First-principles data

trirutile O₆Ta₂Zn, point defect Sb_Ta, site fraction 1/8 / DFT (r2SCAN) / lattice parameter a 4.740 Å / lattice parameter c 9.223 Å / average distance from the dopant site to its 6 nearest neighbors 1.988 Å / per-atom volume change ΔV/V0 -0.088 %
Pb6S2SeTe3 (C2) / DFT (r2SCAN) / lattice parameter a 7.715 Å / unit-cell parameter b 13.41 Å / lattice parameter c 7.719 Å
CsCl-type CoGa, point defect Sn_Ga, site fraction 1/16 / DFT (PBEsol) / lattice parameter a 2.859 Å / average distance from the dopant site to its 8 nearest neighbors 2.525 Å / per-atom volume change ΔV/V0 1.997 %
orthorhombic Al₄As₂NP (Pmm2, orthorhombic), point defect O_N, site fraction 1/4 / DFT (r2SCAN) / lattice parameter a 3.828 Å / unit-cell parameter b 7.571 Å / lattice parameter c 5.176 Å / average distance from the dopant site to its 4 nearest neighbors 2.225 Å / per-atom volume change ΔV/V0 1.399 %
TiNbAl2 (I-4m2), Ge substituting for Al (site 1 of 2), 1 in 18 / DFT (r2SCAN) / lattice parameter a 3.867 Å / lattice parameter c 8.783 Å / average distance from the dopant site to its 12 nearest neighbors 2.861 Å / per-atom volume change ΔV/V0 -0.194 %
orthorhombic O₄WY (Cmmm, orthorhombic) / DFT (r2SCAN) / lattice parameter a 6.800 Å / unit-cell parameter b 6.941 Å / lattice parameter c 3.299 Å
hexagonal Bi₂O₉Si₃ (P6₃/m, hexagonal), point defect Pt_Si, site fraction 1/6 / hybrid DFT (HSE06) / lattice parameter a 6.861 Å / lattice parameter c 9.651 Å / average distance from the dopant site to its 4 nearest neighbors 1.929 Å / per-atom volume change ΔV/V0 0.086 %
tetragonal Ba₂GaPd₄Sb₃ (P4̄m2, tetragonal) / DFT (r2SCAN) / lattice parameter a 4.706 Å / lattice parameter c 10.72 Å
orthorhombic Ga₄Ir₃PdY₂ (C222, orthorhombic) / DFT (r2SCAN) / lattice parameter a 5.866 Å / unit-cell parameter b 5.868 Å / lattice parameter c 10.43 Å
stannite Cu₂Se₄SnZn / DFT (r2SCAN) / lattice parameter a 5.690 Å / lattice parameter c 11.43 Å [measured: a = 5.692 Å (polycrystal, powder X-ray diffraction)]
HfPdGa (P-62c), In substituting for Pd (10-fold site), 1 in 12 / DFT (r2SCAN) / lattice parameter a 7.150 Å / lattice parameter c 7.016 Å / average distance from the dopant site to its 10 nearest neighbors 2.893 Å / per-atom volume change ΔV/V0 1.287 %
La2CrGa6 (Fm-3m) / DFT (r2SCAN) (remark: not the ground state) / lattice parameter a 9.067 Å / crystal density 6.668 g/cm^3 / mean distance to the closest neighbouring atom 2.759 Å / min. internuclear distance 2.625 Å
CuInCr4S8 (F-43m), Ti substituting for Cr, 1 in 8 / DFT (PBEsol) / lattice parameter a 9.950 Å / average distance from the dopant site to its 6 nearest neighbors 2.440 Å / per-atom volume change ΔV/V0 -0.393 %
orthorhombic C₂N₃VZr₄ (Imm2, orthorhombic) / DFT (r2SCAN) / lattice parameter a 3.240 Å / unit-cell parameter b 4.525 Å / lattice parameter c 16.13 Å
tetragonal Ga₂GeMgN₄ (I4̄2m, tetragonal) / DFT (r2SCAN) / lattice parameter a 4.574 Å / lattice parameter c 8.814 Å / crystal density 5.266 g/cm^3 / mean distance to the closest neighbouring atom 1.913 Å / min. internuclear distance 1.866 Å
Ni2Ge (P63/mmc), Ru substituting for Ge, 1 in 12 / DFT (PBEsol) / lattice parameter a 3.987 Å / lattice parameter c 4.995 Å / average distance from the dopant site to its 11 nearest neighbors 2.519 Å / per-atom volume change ΔV/V0 0.360 %